DFT results

* Ti4Ru7As6 [Im-3m]: r2SCAN volume 14.9 Å³ per atom
* BaSn2Bi [P4/mmm]: r²SCAN+rVV10 volume 31.4 Å³ per atom
* Mg2TiO3 [P-6m2]: r²SCANh volume 9.3 Å³ per atom
* Zr2Pb2C [P-3m1]: r2SCAN volume 22.7 Å³ per atom
* OsCl3 [P63/mcm]: r²SCAN+D3 volume 22.7 Å³ per atom
* Ag3V4S8 [Cm]: r2SCAN volume 18.7 Å³ per atom
* NaGaSi2Te6 [I4/mcm]: PBEsol volume 32.2 Å³ per atom
* Li4MoO5 [P-1]: r2SCAN volume 8.8 Å³ per atom [observed: volume 8.91 Å³/atom (diffraction)]
* Cu2Ge2Te3 [R-3m]: r2SCAN volume 23.4 Å³ per atom
* NaPb12MoS14 [R-3]: r²SCAN+rVV10 volume 25.4 Å³ per atom
* Rb4MgO3 [P-1]: r²SCAN+rVV10 volume 21.9 Å³ per atom
* CeTbSe3 [R3c]: r2SCAN volume 30.7 Å³ per atom